Compound	Symmetry	System	Method	Remark	Result	experiment
ordered MgSe0.125Te0.875	#42	-	MACE-MPA-0 (machine-learned potential)	-	lowest optical phonon at the zone centre (negative if imaginary) 42.54 cm⁻¹	-
ordered InP0.875Sb0.125	#115	-	DFT-PBEsol	doubtful: the gap is so narrow that the bands may be inverted	mean electron mass 0.03 m_e	-
hexagonal zinc telluride	#186	[11-20] axis strained uniaxially by +2%	DFT (LDA)	-	hole mass (harmonic mean over directions) 0.234 m_e; energy relative to the unstrained cell 2.033 meV/atom; uniaxial stress, positive in tension 1.156 GPa	unstrained ZnTe (zincblende, F-43m): hole mass = 0.65 m_e
layered lithium chromium oxide	#166	ferromagnetic	DFT-PBEsol	-	volume 8.7 Å³/atom	LiCrO2 (R-3m): volume = 8.76 Å³/atom (diffraction)
Pt2NiPdO8	#2	-	r²SCAN+rVV10	-	hole mass (harmonic mean over directions) 1.831 m_e	-
In2Ti2O7	#12	-	DFT (LDA)	-	calculated smallest direct gap 3.133 eV	-
SrAl2SnO6	#164	-	MACE-MPA-0+D3(BJ) (machine-learned potential)	-	volume 12.1 Å³/atom	-
alpha-nitrogen (N)	-	-	DFT-r2SCAN	-	calculated smallest direct gap 8.035 eV	N2 (Pa-3): optical gap = 8.5 eV (film, 6 K, VUV absorption)
V3MoC4	#123	-	DFT-PBEsol	without LO-TO splitting	top optical phonon 710 cm-1	-
Ta4Ir5As5	#82	-	DFT (LDA)	-	calculated smallest direct gap 0.793 eV	-
Y2CoPt3Si4	#115	-	PBEsol+DMFT	-	largest lasting moment of a d shell in the paramagnet 0.551 μB; largest instantaneous moment of a d shell 1.468 μB; mass enhancement of the quasiparticles 1.583	-
Al6NP4As	#156	under 4 GPa	MS1	-	median energy of the optical transitions 5.642 eV	-
ordered Ta1.5Nb0.5O5	#8	-0.8% equibiaxial strain in (001)	DFT-PBEsol	-	volume 13.7 Å³/atom	-
Mg4ZnCdO6	C2	+2% uniaxial strain along [010], other dimensions held	HSE12	-	calculated smallest direct gap 4.401 eV	-
SrLa2RuO6	R-3	-	DFT-PBEsol	doubtful: the gap is so narrow that the bands may be inverted	hole mass (harmonic mean over directions) 5.432 m_e	-
Ge2H8NO2P	#14	-	PBEsol+D3(BJ)	doubtful: it includes the strain energy of another functional's geometry	energy of formation -0.47 eV/atom	-
SrLa2SnO6	R3	-	MACE-MPA-0 (machine-learned potential)	-	elastic constant C44 42.92 GPa; Poisson's ratio (Hill average) 0.313; longitudinal speed of sound in a polycrystal 5.170 km/s; transverse speed of sound in a polycrystal 2.698 km/s; elastic Debye temperature 354.5 K	-
AlGaSSe2	#1	-	PET-OMat-S (machine-learned potential)	-	shear modulus (Hill average) 18.94 GPa; Young's modulus (Hill average) 46.02 GPa; highest zone-centre vibration of the computed cell 467.1 cm⁻¹; energy relative to the Pmm2 order 0.826 meV/atom; Poisson's ratio (Hill average) 0.215; longitudinal speed of sound in a polycrystal 3.948 km/s	-
PbCd3SeTe3	#25	-0.5% equibiaxial strain in (001)	DFT-HSE06	-	calculated smallest direct gap 2.245 eV; energy relative to the unstrained cell 0.234 meV/atom; mean in-plane stress, positive in tension -0.158 GPa	-
2H-zinc selenide	-	[11-20] axis strained uniaxially by -3%	DFT-r2SCAN	-	hole mass (harmonic mean over directions) 0.338 m_e; energy relative to the unstrained cell 5.443 meV/atom; uniaxial stress, positive in tension -2.580 GPa	unstrained ZnSe (phase not stated): hole mass = 0.6 m_e (300 K, zincblende and wurtzite not distinguished)
TaPd6Bi	#123	-	DFT-PBEsol	without LO-TO splitting	top optical phonon 210 cm-1	-
Ag3Sn2Sb	#123	-	PET-OMat-S (machine-learned potential)	-	bulk modulus 59 GPa	-
ordered MoS0.25Se0.75Te	#8	under +3.6% shear between [010] and [100]	DFT (LDA)	-	mean electron mass 0.57 m_e	-
ordered W0.5Mo0.5O3	-	nanosheet	HSE12s	doubtful	ionization energy 9.58 eV	-